DFT results

Compound; Space group; System; experiment; Theory; Remark; Result
NbIn3; #139; -; -; GGA-PBEsol; without LO-TO splitting; highest zone-center phonon frequency 182 cm⁻¹
Pb3BeN2O; P4/mmm; -; -; MACE-MPA-0 (machine-learned potential); without LO-TO splitting; highest zone-center phonon frequency 1205 cm⁻¹
B20 RuGe; P213; +2.25% biaxial strain in the (111) plane; -; r²SCAN; -; "lowest optical phonon at the zone centre (negative if imaginary) 116.5 cm⁻¹; mean lattice thermal conductivity at 300 K 7.459 W/(m K); lattice thermal conductivity across the c axis at 300 K 7.321 W/(m K); lattice thermal conductivity along the c axis at 300 K 7.735 W/(m K); mean lattice thermal conductivity at 300 K with a single isotope of each element 7.684 W/(m K)"
ZnSiAs2; R3m; at 1.5 GPa; -; SCAN; -; density of states within about 0.2 eV of the Fermi level 0.109 states/eV per atom
Ni2SiO4; Fd-3m; +1.6% biaxial strain in the (110) plane; unstrained Ni2SiO4 (Pnma): ordered moment = 2.08 μB (for Ni, 2 K, neutron powder diffraction); GGA-PBEsol; -; "largest spin moment on one atom 1.581 μB; energy relative to the unstrained cell 5.014 meV/atom; mean in-plane stress, positive in tension 5.398 GPa"
ordered AlAs0.6Sb0.4; #44; -; -; DFT-LDA; -; theoretical smallest direct gap 0.698 eV
Ru7Co; #225; -; -; r²SCAN; -; lowest optical phonon at the zone centre (negative if imaginary) 100.0 cm⁻¹
K2NiF4-type rubidium tetrafluorozincate; #139; -; -; r²SCAN; -; "mean lattice thermal conductivity at 300 K 2.264 W/(m K); lattice thermal conductivity across the c axis at 300 K 2.656 W/(m K); lattice thermal conductivity along the c axis at 300 K 1.478 W/(m K); mean lattice thermal conductivity at 300 K with a single isotope of each element 2.268 W/(m K)"
Mo4CuPt3; #38; -; -; DFT-LDA; -; density of states within about 0.2 eV of the Fermi level 0.693 states/eV per atom
Hf6NiGe2; #189; under uniaxial strain of +1% in the [0001] direction; -; LDA (VWN); -; density of states within about 0.2 eV of the Fermi level 1.016 states/eV per atom
CN; #58; (010)-plane biaxial strain: -1.5%; -; r²SCAN; -; "energy relative to the unstrained cell 9.192 meV/atom; mean in-plane stress, positive in tension -16.33 GPa"
V9Ti2Re; #65; (010) in-plane biaxial strain of +3%, no out-of-plane cell relaxation; -; PET-OMat-S (machine-learned potential); -; lowest optical phonon at the zone centre (negative if imaginary) 115.6 cm⁻¹
CdCuZn2; #123; lattice parameters set to AgCuZn2 values; -; HSE03; -; theoretical band gap 0.00 eV
Sr3CaZn2; P4/mmm; -; -; HSE; -; bulk modulus 19 GPa
Zr2SiAsTe2; #115; -; -; DFT-LDA; -; volume 21.8 Å³ per atom
B19 NbPt; -; [010]–[001] shear strain: +1.8%; unstrained NbPt (phase not stated): band gap = 0 eV (a metal, no gap); HSE; -; theoretical band gap 0.00 eV
ScPt2Pb; #225; lattice parameters set to ScCo2Pb values; -; GGA-PBEsol; -; "density of states within about 0.2 eV of the Fermi level 0.450 states/eV per atom; mean Fermi velocity 6.574 10⁵ m/s"
ZrTiMoN3; #149; -; -; optB86b-vdW; -; density of states within about 0.4 eV of the Fermi level 0.434 states/eV per atom
nickel perrhenate; #164; (0001) in-plane biaxial strain of +3%, no out-of-plane cell relaxation; -; r2SCAN+rVV10; -; lowest optical phonon at the zone centre (negative if imaginary) 34.79 cm⁻¹
lanthanum sulfide; #12; -; La2S3 (γ, Th3P4-defect structure, I-43d): optical gap = 2.9 eV; r2SCAN+D3(BJ)-ATM+SOC; -; theoretical smallest direct gap 2.452 eV
Cr6ZnSi; #123; -; -; r²SCAN; doubtful; "density 6.431 g/cm³; mean distance to the nearest neighbour 2.567 Å; lattice constant a 4.201 Å; lattice constant c 5.931 Å; mean distance from the Cr site to its first shell of neighbours 2.704 Å"
ordered Ba0.75Sr0.25O; #221; -; -; HSE; -; volume 20.2 Å³ per atom
CdHgZn4Te6; #156; -; -; Stillinger-Weber (force field); -; "shear modulus (Hill average) 19.39 GPa; Young's modulus (Hill average) 51.45 GPa; elastic constant C11 81.65 GPa; elastic constant C12 38.42 GPa; elastic constant C13 32.90 GPa; elastic constant C33 74.76 GPa"
Ge3S2Se4; #156; -; -; DFT-LDA; -; formation energy -0.21 eV per atom
Ti3Ta3Si4; Amm2; -; -; GAM; -; density of states within about 0.2 eV of the Fermi level 0.326 states/eV per atom
ordered YFe2Si1.5Ge0.5; #38; (001)-plane biaxial strain: -1.2%; -; PET-OMat-S (machine-learned potential); -; "energy relative to the unstrained cell 2.676 meV/atom; mean in-plane stress, positive in tension -2.304 GPa"
beta-sodium disulfide; #194; -; highest zone-centre phonon = 450 cm⁻¹ (powder, Raman); GGA-PBEsol; without LO-TO splitting; highest zone-center phonon frequency 442 cm⁻¹
CaAuSb; #186; under uniaxial strain of +2.4% in the [1-100] direction; -; HSE; -; "density of states within about 0.2 eV of the Fermi level 0.014 states/eV per atom; energy relative to the unstrained cell 4.169 meV/atom; uniaxial stress, positive in tension 2.147 GPa"
InGa5AlP7; #160; lattice parameters set to InGa5AlAs7 values; -; GGA-PBEsol; -; lowest optical phonon at the zone centre (negative if imaginary) 39.87 cm⁻¹
ordered Mg0.5Cd0.5O; #59; -; -; r²SCAN; -; "lowest optical phonon at the zone centre (negative if imaginary) 97.28 cm⁻¹; mean lattice thermal conductivity at 300 K 6.717 W/(m K); mean lattice thermal conductivity at 300 K with a single isotope of each element 6.776 W/(m K)"
HfTiSnO6; #149; -; -; GGA-PBEsol; -; "longitudinal speed of sound in a polycrystal 6.946 km/s; transverse speed of sound in a polycrystal 3.850 km/s; elastic Debye temperature 567.1 K"
ordered Sn0.3Si0.7; #119; (001) in-plane biaxial strain of -1.5%, no out-of-plane cell relaxation; -; GGA-PBEsol; -; "density of states within about 0.2 eV of the Fermi level 0.167 states/eV per atom; energy relative to the unstrained cell 5.748 meV/atom; mean in-plane stress, positive in tension -2.600 GPa"